First-principles data

AlAsIn$_2$Sb$_2$ (P3m1), (11$\bar{2}$0)-oriented surface, 4.5-Å-thick slab
functional: GGA-PBE
ionization energy: 5.0 eV

MoSeTe (R3m), sheet, 3 layers
functional: HSE06@PBE
computed band gap: 0.7 eV

InN (indium nitride) (F$\bar{4}$3m), (110)-oriented surface, 5.3-Å-thick slab
functional: PBE+D3(BJ)
remark: doubtful: it includes the strain energy of another functional's geometry
surface energy: 1.6 J/m2

ordered In$_{0.8}$Ga$_{0.2}$P$_{0.4}$As$_{0.6}$ (R3m), (11$\bar{2}$0)-oriented surface, 6.3-Å-thick slab
functional: GGA-PBEsol
surface energy: 0.6 J/m2

GeIn$_2$O$_7$Si (Cm), N on the O site (site 3 of 5), site fraction 1/21
functional: LDA
net spin moment of the cell: 1 μB
largest spin moment on one atom: 0.846 μB

TaNbAsP (Imm2), (010) surface, 3.4 Å film
functional: GGA-PBE
ionization energy: 4.9 eV

β-Ga$_2$O$_3$ (C2/m)
functional: GGA-PBE
volume: 11 Å³/atom
observed: volume = 10.44 Å³/atom (273 K, diffraction)

intermetallic PtCuAl$_4$ (I422)
functional: EAM (force field)
volume: 16 Å³/atom